Within r2SCAN, Na2Li4CdCl8 (I4/mmm) (remark: doubtful) is found to have a hole mass (harmonic mean over directions) of 1.797 m_e.

A Cd atom occupying a Ga lattice site (Cd_Ga) (next to 2 As and 2 Sb) in GaAlAsSb (#8) (1 in 8) was studied in LDA (remark: doubtful: it includes the strain energy of another functional's geometry), where its substitution energy equals 0.7 eV.

Mg2GeSiN4 (#7) was studied in MACE-MPA-0 (machine-learned potential), where its formation energy equals -0.9 eV per atom.

The (110) surface of KI (potassium iodide) (#221) (12.3 Å film) was studied in r2SCAN, where its electron affinity equals 1.5 eV. Experiment gives KI (Fm-3m) an electron affinity of 1.2 eV.

The (11-20) surface of Si2CGe (P3m1) (7.0 Å film) was studied in rev-vdW-DF2 (remark: doubtful: it includes the strain energy of another functional's geometry), where its surface energy equals 1.0 J/m².

Within PW91, TaS (tantalum monosulfide) (#187) is found to have a density of states within about 0.2 eV of the Fermi level of 0.623 states/eV per atom and a mean Fermi velocity of 6.297 10⁵ m/s.

Within PBE, a free-standing 2D crystal of WMoS4 is found to have a mean distance to the nearest neighbour of 2.423 Å, a height between the outermost atoms of 3.474 Å, a lattice constant a of 3.194 Å, a lattice constant b of 5.723 Å and a mean distance from S to its 3 nearest neighbours of 2.448 Å.

Within PBE, a neutral Ti vacancy in B2 TiRu (Pm-3m) (32-atom cell, Ru-rich) is found to have a formation energy of 2.3 eV.

Within GLLB-SC, a free-standing 2D crystal of orthorhombic germanium monoselenide (3 layers) is found to have a theoretical band gap of 1.7 eV. In experiments on GeSe (Pnma), the band gap is 1.26 eV (nanostructure, 4 layers, diffuse reflectance).

Ta4AsP3 (#8) was studied in PBE, where its volume equals 16 Å³ per atom.

Co2FeSi (Fm-3m) was studied in LDA (remark: doubtful), where its density of states within about 0.4 eV of the Fermi level equals 0.916 states/eV per atom and its spin polarisation near the Fermi level equals -50.53 %.

Within LDA, a neutral O vacancy (3-fold site) in K3NbO8 (I-42m) (24-atom cell, from the pure elements) (remark: doubtful: it includes the strain energy of another functional's geometry) is found to have a formation energy of 0.4 eV.

Within vdW-DF2, a neutral Pd-on-S antisite in Pd4S (P-421c) (40-atom cell, Pd-rich) (remark: doubtful: it includes the strain energy of another functional's geometry) is found to have a formation energy of 3.4 eV.

A free-standing 2D crystal of In2SeS (#160) (3 layers) was studied in PBEsol+D3(BJ) (remark: doubtful), where its electron affinity equals 5.1 eV.

A free-standing 2D crystal of HfPtSSe3 (#6) (2 layers) was studied in HSE06 (remark: doubtful), where its ionization energy equals 5.6 eV.

Within SevenNet-0 (machine-learned potential), AgCrS2 (silver chromium disulfide) (#160) is found to have a volume of 19 Å³ per atom. In experiments on AgCrS2 (R3m), the volume is 17.93 Å³/atom (4 K, diffraction).

The neutral As vacancy (V_As) (site 1 of 5) in Al6PAs5 (#156) (36-atom cell, from the pure elements) was studied in PBE+D3 (remark: doubtful: it includes the strain energy of another functional's geometry), where its formation energy equals 3.7 eV.

Within SevenNet-l3i5 (machine-learned potential), LaCu2InO4 (#12) is found to have a lowest optical phonon at the zone centre (negative if imaginary) of 77.57 cm⁻¹.

Within revPBE, the (11-20) surface of MgHgS2 (R3m) (6.2 Å film) is found to have a theoretical band gap of 1.8 eV.

AlInGa2O6 (#146) was studied in PBEsol, where its volume equals 10 Å³ per atom.

Within PBE, Cs2Pb2Cl5F (#38) is found to have a density of 4.243 g/cm³, a mean distance to the nearest neighbour of 2.893 Å, a lattice constant a of 5.784 Å, a lattice constant b of 10.41 Å, a lattice constant c of 11.40 Å and a mean distance from F to its 2 nearest neighbours of 2.390 Å.

Within HSEsol, the InGaS2(100) surface (#31) (5.7 Å film) is found to have a theoretical smallest direct gap of 1.518 eV.

gupeiite (triiron silicide) was studied in PBE, where its magnetic moment equals 1.3 μB per atom. In the lab, Fe3Si (Fm-3m) shows a saturation moment per atom of 1.2 μB (saturation magnetization).

Within optB88-vdW, Sb substituting for S (site 2 of 2) in Mo2SSe3 (P3m1) (1 in 6) is found to have a theoretical gap between filled and empty levels of 0.000 eV.

A free-standing 2D crystal of TaWS4 (#8) (2 layers) was studied in rev-vdW-DF2, where its work function equals 5.9 eV.

Within revPBE, the neutral Ir vacancy (V_Ir) in RhIrO4 (#65) (24-atom cell, from the pure elements) (remark: doubtful: it includes the strain energy of another functional's geometry) is found to have a formation energy of 3.9 eV.

the AlGaP2(11-20) surface (#156) (7.8 Å film) was studied in PBE, where its electron affinity equals 3.9 eV.

Within PBEsol, the (110) surface of TiSnSe4 (Imma) (7.8 Å film) is found to have a theoretical band gap of 0.3 eV.

Within PBEsol, YScAlN3 (#156) is found to have a lattice constant a of 3.180 Å and a lattice constant c of 7.705 Å.

Within PET-OMAD-S (machine-learned potential), the CsCl-type ruthenium monosilicide(110) surface (#221) (4.2 Å film) is found to have a surface energy of 1.9 J/m².

Within r2SCAN, Cd2Zn2S3Te (#156) (remark: doubtful: it includes the strain energy of another functional's geometry) is found to have a formation energy of -0.7 eV per atom.

Within rSCAN, Al2AsP (P3m1) is found to have a theoretical smallest direct gap of 2.381 eV.